{"formula": "Li2BeSiS4", "sg": "I-4", "xc": "DD-r2SCANH", "calculated bandgap [eV]": 5.0}
{"formula": "HfRb2S4", "sg": "Pbca", "xc": "HSE06 hybrid DFT", "calculated bandgap [eV]": 3.1}
{"formula": "K5CuI4", "sg": "I4/mmm", "xc": "HSE06 hybrid DFT", "calculated bandgap [eV]": 2.3}
{"formula": "MgTi5O11", "sg": "Cmc21", "xc": "HSE06 hybrid DFT", "calculated bandgap [eV]": 4.0}
{"formula": "Cu2SnY2", "sg": "Cmmm", "xc": "r2SCAN meta-GGA", "calculated bandgap [eV]": 0.0}
{"formula": "O12SnV4", "sg": "P-1", "xc": "HSE06 hybrid DFT", "calculated bandgap [eV]": 4.0}
{"formula": "Br6CaHf", "sg": "P-31m", "xc": "r2SCAN meta-GGA", "calculated bandgap [eV]": 3.1}
{"formula": "Al2Ga2O9Sb2", "sg": "Pbam", "xc": "r2SCAN+U", "calculated bandgap [eV]": 3.5}
{"formula": "Bi3InO6", "sg": "Cmc2_1", "xc": "r2SCANh", "calculated bandgap [eV]": 3.2}
{"formula": "ε-bismuth(III) oxide", "xc": "r2SCAN meta-GGA", "calculated bandgap [eV]": 2.7, "experiment": "Bi2O3 (α, monoclinic, P21/c): band gap = 2.85 eV"}
{"formula": "Ba3Ir2O9", "sg": "R-3c", "xc": "r2SCAN meta-GGA", "calculated bandgap [eV]": 1.1}
{"formula": "La4O12Ti3", "sg": "R-3", "xc": "DD-RSH-CAM with spin-orbit coupling", "calculated bandgap [eV]": 5.5, "experiment": "band gap = 3.9 eV (powder, diffuse reflectance)"}
{"formula": "P3TlZn4", "sg": "R-3m", "xc": "HSE06 hybrid DFT", "calculated bandgap [eV]": 0.0}
{"formula": "Er3ScS6", "sg": "P21/m", "xc": "HSE06 hybrid DFT", "remark": "4f levels left out", "calculated bandgap [eV]": 1.8}
{"formula": "ErAsSe", "sg": "Pnma", "xc": "HSE06 hybrid DFT", "remark": "4f levels left out", "calculated bandgap [eV]": 0.0}
{"formula": "Cu3ErS3", "sg": "R-3", "xc": "r2SCAN meta-GGA", "remark": "4f levels left out", "calculated bandgap [eV]": 1.6}
{"formula": "Mg2N8Si5", "sg": "Cc", "xc": "an optimally tuned hybrid", "calculated bandgap [eV]": 5.6}
{"formula": "Mg3ZnO4", "sg": "Pmn21", "xc": "HSE06 hybrid DFT", "calculated bandgap [eV]": 4.5}
{"formula": "LaNa3O3", "sg": "Pm-3m", "xc": "HSE06 hybrid DFT", "calculated bandgap [eV]": 2.3}
{"formula": "H2HfTe", "sg": "R3m", "case": "start: r²SCAN", "xc": "GW (G0W0 from r2SCAN)", "calculated bandgap [eV]": 1.0}
{"formula": "RuTeSe", "sg": "P213", "case": "start: r²SCAN", "xc": "GW (G0W0 from r2SCAN)", "calculated bandgap [eV]": 0.5}
{"formula": "zinc-blende cadmium selenide", "xc": "r2SCAN meta-GGA", "calculated bandgap [eV]": 1.0, "experiment": "band gap = 1.7 eV (zincblende, 300 K)"}
{"formula": "C2VW2", "sg": "R-3m", "xc": "r2SCAN meta-GGA", "calculated bandgap [eV]": 0.0}
{"formula": "Cu2Se2SiTe2Zn", "sg": "C2", "xc": "HSE06 hybrid DFT", "calculated bandgap [eV]": 1.5}